Calculations on HgS2Zn (P63mc) with DFT (PBE) yield a volume of 23 Å³ per atom.
With r2SCAN meta-GGA, we obtain for PbTe3Tl4 (I4/mcm) a volume of 33 Å³ per atom. Measurements on it find a volume of 31.96 Å³/atom (diffraction).
With DFT (PBEsol), we obtain for Ge4Se3SnTe2 (R3m) a volume of 24 Å³ per atom.
Calculations on Al5Ga3N8 (P-4) (-2.4% biaxial strain in the (100) plane) with DFT (PBE) yield a volume of 11 Å³ per atom.
With DFT (PBEsol), we obtain for L12 PdCu3 (Pm-3m) (+1% biaxial strain in the (111) plane) a volume of 12 Å³ per atom. Experiment gives unstrained PdCu3 (Pm-3m) a volume of 12.56 Å³/atom (diffraction).
With PET-OMat-S (machine-learned potential), we obtain for C49 TiSi2 (Cmcm) (-1.5% uniaxial strain along [010]) a volume of 14 Å³ per atom. In the lab, unstrained TiSi2 (Fddd) shows a volume of 14.14 Å³/atom (diffraction).
Calculations on Ba2Hf2Se3Te3 (P-6m2) (at 2 GPa) with PET-OMAD-S (machine-learned potential) yield a volume of 29 Å³ per atom.
Calculations on Nb3O8V (Cmmm) with DFT (PBE) yield a volume of 12 Å³ per atom.
Calculations on GeO2Sn (P4/nmm) (+1.6% biaxial strain in the (001) plane) with r2SCAN+rVV10 yield a volume of 16 Å³ per atom.
Calculations on Cl2I2V (Cmmm) with r2SCAN+D3(BJ) yield a volume of 29 Å³ per atom.
With DFT (PBEsol), we obtain for AlPO4 (aluminum phosphate) (P-421m) a volume of 8 Å³ per atom. Experimentally, AlPO4 (P3121) has a volume of 12.89 Å³/atom (diffraction).
With DFT (PBE), we obtain for rutile hafnium oxide (P42/mnm) (+2.4% uniaxial strain along [100]) a volume of 13 Å³ per atom. When unstrained HfO2 (P21/c) is measured, the volume is 11.53 Å³/atom (diffraction).